Crystal, Symmetry, Case, observed, Functional, Remark, Volume [Å³/atom]
SnTiO3, Amm2, at 5 GPa, -, DFT (PBEsol), -, 12
BaH2GeO4, I-42d, at 6 GPa, -, optB88-vdW, -, 12
TaNiAl2, I-4m2, -, -, EAM (force field), doubtful: it relaxed to a cell whose proportions differ from the given one's by over 8%, 15
CoSi2, I4/mmm, -, CoSi2 (Fm-3m): volume 12.87 Å³/atom (diffraction), DFT (PBEsol), -, 12
Hf2Ti3Mo3N8, Pm, at 10 GPa, -, SevenNet-l3i5 (machine-learned potential), -, 10
corundum-type Mg4Ta2O9, P-3c1, -, volume 10.82 Å³/atom (diffraction), r2SCAN meta-GGA, -, 11
beta-quartz silicon dioxide, -, +1.6% biaxial strain in the (0001) plane, unstrained SiO2 (P6222): volume 13.23 Å³/atom (diffraction), Vashishta (force field), -, 14
RhAl3, Pm-3m, -, -, MACE-MPA-0 (machine-learned potential), -, 14
rock-salt magnesium telluride, -, +1.5% biaxial strain in the (001) plane, unstrained MgTe (P63mc): volume 33.00 Å³/atom (diffraction), PET-OMAD-S+D3(BJ) (machine-learned potential), -, 25
L10 NiFe, P4/mmm, -, volume 11.49 Å³/atom (diffraction), EAM (force field), -, 10
Ti3W3C5, Cm, +2.4% biaxial strain in the (001) plane, -, DFT (PBEsol), -, 11
Fe3Ni4Hg, Pmmm, -, -, PET-OMat-S (machine-learned potential), -, 12
ordered In0.5Al0.5N, P3m1, -, -, optB88-vdW, -, 13
PtPb4, P4/nbm, at 4.5 GPa, PtPb4 (P4/nbm) at ambient pressure: volume 26.55 Å³/atom (diffraction), PET-OMAD-S (machine-learned potential), -, 25
Pt3PdSi4, Pm, -, -, SevenNet-l3i5 (machine-learned potential), -, 15
Ta2NbN3, P-6, +1% biaxial strain in the (0001) plane, -, DFT (PBEsol), -, 11
Ge11Si, Cm, -, -, Tersoff (force field), -, 22
B2 TiZn, -, -, -, MACE-MPA-0 (machine-learned potential), -, 15
Au2PbSb2, Cmcm, -, -, PET-MAD-S 1.6 (machine-learned potential), -, 31
CoTe, P63/mmc, -, -, DFT-LDA, -, 17
YAl4BN6, P3m1, -, -, MACE-MPA-0 (machine-learned potential), -, 11
Sc2AlN3, I4/mmm, -2.4% biaxial strain in the (110) plane, -, PET-OMat-S+D3(BJ) (machine-learned potential), -, 10
lithium metaaluminate (LiAlO2), P4_12_12, -0.8% biaxial strain in the (001) plane, unstrained LiAlO2 (P41212): volume 10.52 Å³/atom (diffraction), DFT (PBEsol), -, 10
hcp iridium, -, +1% biaxial strain in the (0001) plane, unstrained Ir (Fm-3m): volume 14.15 Å³/atom (diffraction), r2SCAN meta-GGA, -, 15
4H-germanium, -, started as P63/mmc, "Ge (Fd-3m): volume 22.64 Å³/atom (298 K, diffraction)", r2SCAN meta-GGA, -, 23
ordered Zr0.75Ti0.25O2, Amm2, -, -, SevenNet-l3i5 (machine-learned potential), -, 11
Fe9PtSn2, Cmmm, -, -, DFT (PBEsol), -, 13
Ag2PdO2, Immm, -, volume 13.56 Å³/atom (diffraction), rSCAN, -, 14
Y2AlN3, I4/mmm, -, -, DFT (PBEsol), -, 13
PdCuNiSn, Pmn2_1, -, -, rev-vdW-DF2, -, 14
KSb2, Fd-3m, -, -, DFT (PBEsol), -, 31
cubic TiS2, Fd-3m, at 6 GPa, TiS2 (C2/m) at ambient pressure: volume 39.12 Å³/atom (diffraction), PET-OMAD-S (machine-learned potential), -, 17